First-principles data

crystal & symmetry & case & method & ΔE$_{f}$ [eV/atom] & measured \\
\hline
ZnCo(OH)$_{4}$ & Cm, #8 & - & r²SCAN+rVV10 & -1.18 & - \\
ThIrB & P2$_{1}$2$_{1}$2$_{1}$, #19 & - & r2SCAN meta-GGA & -0.75 & - \\
Nb$_{3}$Os$_{5}$H$_{2}$ & Cmmm, #65 & - & r2SCAN meta-GGA & -0.03 & - \\
bismuth tellurium iodide (BiTeI) & Pnma, #62 & - & r²SCAN+D4 & -0.38 & BiTeI (P3m1): formation enthalpy = -82.58 kJ/mol (298 K, EMF data of Aliev and Babanly 2008) \\
rubidium metavanadate (RbVO$_{3}$) & Pbcm, #57 & - & DFT (PBE) & -2.37 & - \\
sodium fluoborate (NaBF$_{4}$) & I$\bar{4}$2m, #121 & - & r2SCAN meta-GGA & -3.17 & NaBF4 (Cmcm): formation enthalpy = -3.064 eV/atom (single crystal, 298 K) \\
LuZrNS$_{2}$ & P2$_{1}$/c, #14 & - & HSE06 hybrid DFT & -1.97 & - \\
PbBi2O6 & P-31m & - & r²SCAN+rVV10 & -1.04 & - \\
Ca$_{2}$NiPt & Fm$\bar{3}$m, #225 & - & r2SCAN meta-GGA & -0.42 & - \\
Mg$_{2}$HfO$_{4}$ & Imma, #74 & - & r2SCAN meta-GGA & -3.26 & - \\
NiCrO$_{3}$ & P2$_{1}$/c, #14 & - & r²SCAN+rVV10 & -1.81 & - \\
Ni$_{2}$Ta$_{9}$S$_{6}$ & P$\bar{6}$2m, #189 & - & r²SCAN+rVV10 & -0.85 & - \\
Ni$_{3}$Al$_{6}$Si & I4/mmm, #139 & - & r2SCAN meta-GGA & -0.40 & - \\
Y$_{2}$SbAs & R$\bar{3}$m, #166 & - & r²SCAN+rVV10 & -1.60 & - \\
Na3N & P6/mmm & - & r2SCAN meta-GGA & 0.21 & - \\
MgGaBiTe & Pmm2 & - & r²SCAN+rVV10 & -0.46 & - \\
AgAlI$_{4}$ & I$\bar{4}$, #82 & - & DFT (PBE) & -0.57 & - \\
ferric fluoride (FeF$_{3}$) & R$\bar{3}$, #148 & - & HSE06 hybrid DFT & -2.59 & FeF3 (trigonal, R-3c): formation enthalpy = -1042 kJ/mol \\
ThSbN & P4/nmm, #129 & NSP calculation & r2SCAN meta-GGA & -1.48 & - \\
GdAl$_{4}$C$_{4}$ & P$\bar{3}$m1, #164 & - & r2SCAN meta-GGA & -0.23 & - \\
lithium borofluoride (LiBF$_{4}$) & P3$_{1}$, #144 & - & r2SCAN meta-GGA & -3.16 & LiBF4 (P3121): formation enthalpy = -1843 kJ/mol (298.15 K, National Bureau of Standards critical evaluation of thermochemical measurements) \\
LiMnGeF7 & P2 & - & r²SCAN+rVV10 & -2.89 & - \\
Ca2PdN2 & Immm & - & HSEsol & -0.51 & - \\
Ra2SbSe & I41/amd & - & r2SCAN meta-GGA & -1.47 & - \\